CuAlTe2 in I-42d / revPBE / volume: 28.8 Å³ per atom
NaInTe2 in I4/mcm / r2SCAN / volume: 31.8 Å³ per atom [measured: volume = 31.53 Å³/atom (diffraction)]
L12 NbRh<sub>3</sub> / rVV10 / volume: 15.1 Å³ per atom [measured: volume = 14.43 Å³/atom (diffraction)]
type-a potassium copper fluoride / HSEsol / volume: 13.2 Å³ per atom [measured: volume = 13.48 Å³/atom (diffraction)]
TbInO3 in P63cm / revTPSS / volume: 14.2 Å³ per atom [measured: volume = 14.14 Å³/atom (273 K, diffraction)]
cubic Au (gold) in No. 225 / LDA / volume: 16.6 Å³ per atom [measured: volume = 16.96 Å³/atom (diffraction)]
cubic Ba<sub>2</sub>O<sub>6</sub>TaYb in No. 225 / PBEsol / volume: 14.6 Å³ per atom [measured: volume = 14.77 Å³/atom (diffraction)]
orthorhombic CrOCl (chromium(III) oxychloride) in No. 59 / BEEF-vdW / volume: 17.2 Å³ per atom
B19 TiPd in Pmma / SCAN / volume: 15.3 Å³ per atom [measured: TiPd (Pm-3m): volume = 16.08 Å³/atom (diffraction)]
gamma-TiAl in P4/mmm / optB88-vdW / volume: 16.1 Å³ per atom
B2 CuY / HSE06+D3 / volume: 19.9 Å³ per atom
witherite (barium carbonate) in No. 62 / r2SCANh / volume: 15.2 Å³ per atom [measured: volume = 15.23 Å³/atom (298 K, diffraction)]
rock salt holmium nitride / BLYP / volume: 15.0 Å³ per atom [measured: volume = 14.47 Å³/atom (diffraction)]
Mo in Im-3m / PBE / volume: 15.8 Å³ per atom [measured: volume = 15.57 Å³/atom (diffraction)]
Ni2TaAl in Fm-3m / r2SCAN / volume: 13.0 Å³ per atom
tetragonal Si<sub>2</sub>Th<sub>3</sub> in No. 127 / r2SCAN / volume: 25.7 Å³ per atom [measured: volume = 25.50 Å³/atom (diffraction)]
trigonal BiTeI (bismuth telluroiodide) in No. 156 / PBE / volume: 42.9 Å³ per atom
V4O7 in P-1 / vdW-DF3-opt2 / volume: 10.0 Å³ per atom [measured: volume = 9.82 Å³/atom (diffraction)]
strontianite (strontium carbonate) in No. 62 / r2SCAN / volume: 12.9 Å³ per atom [measured: volume = 12.76 Å³/atom (diffraction)]
tetragonal B<sub>8</sub>Cd<sub>12</sub>Ge<sub>17</sub>O<sub>58</sub> in No. 81 / PBE / volume: 11.5 Å³ per atom [measured: volume = 11.02 Å³/atom (293 K, diffraction)]
B2 PdAl in Pm-3m / SCAN / volume: 13.9 Å³ per atom
monazite-type europium phosphate / PBE / volume: 12.4 Å³ per atom [measured: volume = 11.73 Å³/atom (diffraction)]
ZnSO4·7H2O in P212121 / PBE+D3 / volume: 8.8 Å³ per atom
tetragonal Cl<sub>3</sub>CsIn in No. 87 / MS2 / volume: 32.4 Å³ per atom